Calculated properties

* TaWS$_2$Se$_2$ (P3m1), Bi on the Se site (Bi$_{\mathrm{Se}}$) (next to 3 W), 1 in 8: GGA-PBE (remark: doubtful) density of states within about 0.4 eV of the Fermi level 0.501 states/eV per atom
* ordered In$_{0.5}$Ga$_{0.5}$Se$_{0.75}$Te$_{0.25}$, two-dimensional (2D) nanosheet: GGA-PBEsol lattice constant a 3.927 Å, lattice constant b 6.814 Å, height between the outermost atoms 5.299 Å
* WMo2 (Fmmm): GGA-PBE density of states within about 0.2 eV of the Fermi level 0.572 states/eV per atom, mean Fermi velocity 7.462 10⁵ m/s
* ordered W$_{0.5}$Mo$_{0.5}$Te$_2$ (P$\bar{6}$m2), neutral Te interstitial (Te$_{\mathrm{i}}$), under -1.5% of biaxial strain in the (0001) plane, 24-atom cell, from the pure elements: r²SCAN (remark: doubtful: it includes the strain energy of another functional's geometry) formation energy 4.67 eV
* Be$_4$NiSi (F$\bar{4}$3m), neutral Ni vacancy defect (v$_{\mathrm{Ni}}$), 24-atom cell, from the pure elements: MACE-MPA-0 (machine-learned potential) formation energy 2.34 eV
* ordered Ta$_{0.5}$Nb$_{0.5}$Al$_3$ (C2/m), Fe on the Al site (Fe$_{\mathrm{Al}}$) (next to 8 Al, 2 Nb and 2 Ta), 1 in 18: GGA-PBEsol lattice constant a 9.325 Å, lattice constant b 3.823 Å, lattice constant c 7.650 Å, mean distance from the doped site to its 12 nearest neighbours 2.783 Å, change in volume per atom -0.489 %
* ordered InGa$_{0.5}$Al$_{0.5}$O$_3$ (P$\bar{6}$m2), neutral O vacancy defect (v$_{\mathrm{O}}$) (next to 1 Ga and 3 In), 30-atom cell: GGA-PBEsol computed widest gap near the Fermi level 0.616 eV, computed gap between filled and empty levels 0.441 eV
* YVO4 (I41/amd), (110) surface, 5.0 Å film: GGA-PBEsol electron affinity 4.45 eV
* Si$_2$GeN$_4$ (P2$_1$/m), C on the N site (C$_{\mathrm{N}}$) (site 2 of 4), 1 in 16: MS2 net spin moment of the cell 1 μB, largest spin moment on one atom 0.364 μB
* ScAlO$_3$ (R3c), Zr on the Al site (Zr$_{\mathrm{Al}}$), 25% Zr: GGA-PBEsol lattice constant a 5.147 Å, lattice constant c 13.67 Å, mean distance from the doped site to its 6 nearest neighbours 2.116 Å, change in volume per atom 7.136 %
* (110)-oriented TiRhCoAl surface (P4mm), 8.5 Å film: r²SCAN work function 4.58 eV
* (100)-oriented GeSc$_2$Se$_2$Te$_2$ surface (Imm2), 11.2 Å film: PET-OMAD-S+D3(BJ) (machine-learned potential) surface energy 0.54 J/m2
* (010)-oriented ordered Cd$_{0.5}$Zn$_{0.5}$Te surface (Cm), 6.6 Å film: HSE06@PBE (remark: doubtful: the k-points may have missed a band edge, or a crossing of bands) electron affinity 3.36 eV
* beta-Ge3N4 (P63/m), (0001) surface, 4.7 Å film: GGA-PBE surface energy 2.00 J/m2
* ZrGeTe$_4$ (Cmc2$_1$), two-dimensional (2D) nanosheet, 1 layer: PBE+D3(BJ) ionization energy 4.61 eV
* Ga$_2$Al$_4$SbPAs$_4$ (C222): GGA-PBE volume 24.1 Å³/atom
* willemite-II Si$_3$N$_4$, C on the N site (C$_{\mathrm{N}}$), 12.5% C: r²SCAN computed widest gap near the Fermi level 1.778 eV, computed gap between filled and empty levels 0.609 eV; vs experimental value: undoped Si3N4 (amorphous): band gap 5.0 eV (298 K)
* HfCoNiSi2 (C2/m), (010) surface, 3.7 Å film: GGA-PBEsol (remark: doubtful) density of states within about 0.2 eV of the Fermi level 0.697 states/eV per atom
* Pb6SSe2Te3 (C2/m): GGA-PBEsol (remark: doubtful) hole mass (harmonic mean over directions) 0.102 m_e
* rock-salt InTe: revPBE+D3(BJ) volume 29.1 Å³/atom; vs experimental value: volume 29.22 Å³/atom (diffraction)
* HfVO4 (P21/c), (001) surface, 15.3 Å film: r²SCAN net magnetic moment 0.17 μB/atom
* orthorhombic tridymite (SiO$_2$) (C222$_1$), (110)-oriented surface, 13.1 Å film: GGA-PBEsol (remark: doubtful: it includes the strain energy of another functional's geometry) surface energy 1.83 J/m2; vs experimental value: SiO2 (amorphous): mean surface energy 0.27 J/m² (surface enthalpy)
* Sb2Se2Te (R3m), sheet, 2 layers: PBE+D3(BJ) (remark: doubtful) ionization energy 4.56 eV
* ScBN$_2$ (C2/m): SevenNet-0 (machine-learned potential) volume 9.4 Å³/atom